Simulation summary

Formula; Symmetry; Case; Theory; Remark; Result; experimental value
Hf₂ZrSe₆; P-3m1, no. 164; +1.6% biaxial strain parallel to (0001); SevenNet-0+D3(BJ) (machine-learned potential); -; volume 24.7 Å3/atom; -
KNiAlF₆; Imma, no. 74; -; PBE+U; -; largest single-site spin moment (m_max) 1.840 Bohr magnetons; -
3C-silicon carbide; F-43m, no. 216; applied [001]–[110] shear of +2.4%; DFT (r2SCAN); doubtful; electron effective mass 0.29 m_0; unstrained SiC (3C, F-43m): electron mass 0.32 m_e (conductivity)
cubic cadmium selenide; F-43m, no. 216; -; PET-OMAD-S (machine-learned potential); without LO-TO splitting; highest optical phonon frequency at Γ 167 cm^-1; zone-centre TO phonon 169 cm⁻¹ (zincblende, 300 K)
CdZnO2; P3m1; -0.5% biaxial strain in the (0001) plane; DFT (LDA); -; volume 13.4 Å3/atom; -
α-quartz SiO2; P3121; -; DFT-PBE; -; calculated smallest valence-to-conduction band gap at the same k-point 5.920 eV; SiO2 (P42/mnm): optical gap 8.75 eV (single crystal, 290 K, optical absorption threshold)
VCoSi; F-43m, no. 216; +1% biaxial strain parallel to (001); PET-OMat-S (machine-learned potential); -; volume 13.4 Å3/atom; unstrained VCoSi (Pnma): volume 12.23 Å³/atom (293 K, diffraction)
FeMn2CSi; P4/mmm; -; DFT-PBE; -; "crystallographic density Dx 6.587 g/cm³; average nearest-neighbor distance 2.019 Å; unit-cell parameter a 3.730 Å; c-axis length 3.728 Å; average distance from the Si site to its 12 nearest neighbors 2.637 Å"; -
ZrPtS₄; P2/m, no. 10; -; rVV10; -; "crystallographic density Dx 5.432 g/cm³; average nearest-neighbor distance 2.489 Å; unit-cell parameter a 5.749 Å; b-axis lattice constant 3.669 Å; c-axis length 6.011 Å; conventional unit cell angle β 92.16 deg"; -
Mo₂S₃Se; -; free-standing 2D crystal; DFT (r2SCAN); doubtful; ionization potential 5.73 eV; -
Ge₄N₄OS; Cm, no. 8; -; DFT (LDA); -; volume 14.2 Å3/atom; -
half-Heusler ScAuSn; -; -; DFT-PBEsol; -; enthalpy of formation -0.83 eV/atom; -
Re₃SnC; Pm-3m, no. 221; -; DFT (r2SCAN); -; density of states within about 0.2 eV of the Fermi energy 0.986 states/eV per atom; -
Ti₄InAlO₂; P-6m2, no. 187; -0.8% biaxial strain parallel to (10-10); CHGNet 0.3.0 (machine-learned potential); -; "strain energy 0.613 meV atom⁻¹; direction-averaged in-plane stress σip (positive for tension) -0.897 GPa"; -
W2Mo2SSe7; Pm; -; r²SCAN+D3(BJ); -; "unit-cell parameter a 5.685 Å; b-axis lattice constant 3.283 Å; c-axis length 12.98 Å; crystallographic density Dx 7.845 g/cm³; average nearest-neighbor distance 2.496 Å; conventional unit cell angle β 90.01 deg"; -
SnGeO₄; P2₁/c, no. 14; +1% biaxial strain parallel to (001); DFT-PBE; -; "first-shell Sn bond distance (max.) 2.104 Å; strain perpendicular to the (001) plane -0.682 %"; -